{"formula": "Ti2CN", "sg": "R-3m", "case": "-2% biaxial strain parallel to (0001)", "xc": "CHGNet 0.3.0 (machine-learned potential)", "volume per atom [A^3/atom]": 9.7}
{"formula": "Ge8SSe7", "sg": "Pm", "case": "[010] axis strained uniaxially by -1.2%", "xc": "rev-vdW-DF2", "volume per atom [A^3/atom]": 23.2}
{"formula": "GeBi2Te4", "sg": "I-4m2", "xc": "AM05", "volume per atom [A^3/atom]": 32.7, "experimental value": "GeBi2Te4 (R-3m): volume = 29.61 Å³/atom (diffraction)"}
{"formula": "NaCuO", "sg": "I4/mmm", "xc": "CHGNet 0.3.0+D3(BJ) (machine-learned potential)", "volume per atom [A^3/atom]": 14.7, "experimental value": "volume = 15.27 Å³/atom (diffraction)"}
{"formula": "Ta2HfNbV2C4", "sg": "Pm", "xc": "AM05", "volume per atom [A^3/atom]": 12.0}
{"formula": "RhCuAl4", "sg": "P4/mmm", "xc": "r2SCAN", "volume per atom [A^3/atom]": 16.4}
{"formula": "CaBe2CS", "sg": "P3m1", "case": "+1.2% biaxial strain parallel to (0001)", "xc": "SevenNet-l3i5 (machine-learned potential)", "volume per atom [A^3/atom]": 13.3}
{"formula": "alpha-cristobalite silicon(IV) oxide", "sg": "P41212", "case": "[001] axis strained uniaxially by +1%", "xc": "Tersoff (force field)", "volume per atom [A^3/atom]": 15.4, "experimental value": "unstrained SiO2 (P41212): volume = 14.40 Å³/atom (338 K, diffraction)"}